Ge3Se4 (C2/m); DFT (r2SCAN); density 5.50 g/cm³; energy above competing phases 133 meV/atom; cohesive energy 3.25 eV/atom; states at Fermi level 0.33 per eV per atom
CaTi(BO₃)₂ (R3̄); DFT (r2SCAN); lattice thermal conductivity in r2SCAN at 300 K in the best direction 9.96 W/(m K)
YThAs₂ (I4₁/amd); anisotropic Eliashberg theory in r2SCAN; superconducting temperature by anisotropic Eliashberg theory in r2SCAN 0.0 K
Ca₃Au₂Bi (011̄1) surface (P3̄m1); r2SCAN+rVV10; work function 3.05 eV
LaSbO₄ (lanthanum orthoantimonate) (P2₁/c); DD-RSH-CAM with spin-orbit coupling; computed band gap 5.32 eV
SnV₄O₁₂ (P1̄), temperature: 300; Boltzmann equation in r2SCAN+rVV10; mean lattice thermal conductivity at 300 K by the Boltzmann equation in r2SCAN 3.38 W/(m K); lattice thermal conductivity in r2SCAN with dispersion forces at 300 K in the worst direction 2.19 W/(m K); ratio of the best direction's lattice thermal conductivity to the worst's at 300 K by the Boltzmann equation in r2SCAN 2.07; mean width of the phonons, as a share of their frequency, at 300 K by the Boltzmann equation in r2SCAN 4.18 %; share of the lattice thermal conductivity that is tunnelling between modes at 300 K by the Boltzmann equation in r2SCAN 18.41 %
cubic barium titanate; hybrid DFT (HSE06); computed least direct gap 3.33 eV; density 6.16 g/cm³; energy above competing phases 12 meV/atom; vs measured: band gap = 3.41 eV (thermal gap from high-temperature equilibrium conductivity (above 600 C), conductivity minimum vs PO2), density = 6.02 g/cm³ (cubic)
SrLa3Te4 (Cmmm); r2SCAN, with independent particles; film's extinction coefficient k at 193 nm 2.01; film's refractive index n at 193 nm 1.77; thickness for an optical density of 3 at 193 nm 53 nm
Ag₂BeSnS₄ (I4̄); HSE06 with spin-orbit coupling where it matters, averaged at 300 K, over all directions; mean hole mass in HSE06 1.17 mₑ
Cu3VO4 (Cm), no spin; r2SCAN+U; formation energy -1.34 eV per atom
Cu₂InAlSe₃S (P1); phonons at Γ and the response to a field (r2SCAN); static permittivity, as AMSET was given it 10.5; polar phonon's effective energy 30 meV
Zr8GeSi7 (P-1); r2SCAN, Reuss's bound at 300 K; Reuss bulk modulus at 300 K by r2SCAN 141.7 GPa
HfZrN2 (P4/mmm), (110) surface; DFT (r2SCAN); surface energy 1.63 J/m²
Ga2SbP (P-4m2); hybrid DFT (HSE06); magnetic moment 0.00 μB per atom
alpha-TeO2 (P41212); hybrid DFT (HSE06) (remark: without LO-TO splitting); highest zone-center phonon 814 cm⁻¹; vs measured: highest zone-centre phonon = 786 cm⁻¹ (at 85 K, by Raman scattering, on a single crystal)
Li₄YAs₂ (R3̄m); r2SCAN, harmonic; lowest optical phonon at Γ (negative if imaginary) by r2SCAN 113 cm⁻¹; highest phonon at Γ without the LO shift by r2SCAN 481 cm⁻¹; lowest phonon among the waves that double the cell (negative if imaginary) by r2SCAN 55 cm⁻¹; most imaginary phonon (negative, or 0 if there is none) by r2SCAN 0 cm⁻¹; top of the phonon spectrum by r2SCAN 490 cm⁻¹; mean phonon frequency by r2SCAN 258 cm⁻¹
BaLu2Te4 (Pnma); r2SCAN+rVV10; bulk modulus 46 GPa
CaGe2O5 (P-1), temperature: 300, grain: 20; Boltzmann equation in PBEsol; mean lattice thermal conductivity at 300 K by the Boltzmann equation in PBEsol 6.36 W/(m K); lattice thermal conductivity in its worst direction at 300 K by the Boltzmann equation in PBEsol 5.36 W/(m K); ratio of the best direction's lattice thermal conductivity to the worst's at 300 K by the Boltzmann equation in PBEsol 1.41; mean width of the phonons, as a share of their frequency, at 300 K by the Boltzmann equation in PBEsol 1.91 %; share of the lattice thermal conductivity that is tunnelling between modes at 300 K by the Boltzmann equation in PBEsol 8.38 %; mean lattice thermal conductivity in grains of 20 nm at 300 K by the Boltzmann equation in PBEsol 3.24 W/(m K)
MgZn₂S₃ (Imm2); HISS; computed band gap by HISS 4.29 eV; computed excess of the least direct gap over the band gap by HISS 0.00 eV
Cu₂MgSiSe₂S₂ (Pmn2₁), temperature: 600, bands: hse06, carriers: electrons, doping: 19; derived from AMSET without the carriers' screening of phonons (r2SCAN's bands fitted to HSE06's, with spin-orbit coupling), and from the phonons' Boltzmann equation (r2SCAN); peak figure of merit with electrons at 600 K for the lattice scaled from 300 K 0.152
ZnSb₂O₆ (zinc antimonate) (P4₂/mnm); r2SCAN with independent particles and HSE06's gap, at 589 nm; birefringence at 589 nm, if that lies below the direct gap 0.075; refractive index at 589 nm, if that lies below the direct gap 2.01
S (R-3); r2SCAN+rVV10; Fröhlich coupling α of the electrons 0.10; binding of the electrons' large polaron 3.2 meV; mass of the electrons' large polaron 0.946 mₑ; Fröhlich coupling α of the holes 0.17; binding of the holes' large polaron 5.52 meV; mass of the holes' large polaron 2.321 mₑ
Hf₂MoIn (P4/mmm); DFT (r2SCAN); formation energy -0.28 eV per atom
CaMg4Ir (Pmma); r2SCAN, from the optical spectrum; plasma energy of the free electrons 3.90 eV